Calculated properties

Crystal & Symmetry & System & Functional & Volume per atom [Å3/atom] & experiment \\
\hline
delta-NbN & - & - & vdW-DF-cx & 11 & volume = 10.50 Å³/atom (diffraction) \\
TiMoRe$_2$ & Fm-3m & under biaxial strain of -3% in the (110) plane & DFT (PBEsol) & 14 & - \\
Al$_2$AsSb & P3m1 & - & PBE+D3 & 26 & - \\
SnGe2SiO8 & Cmm2 & - & rigid-ion Morse (force field) & 10 & - \\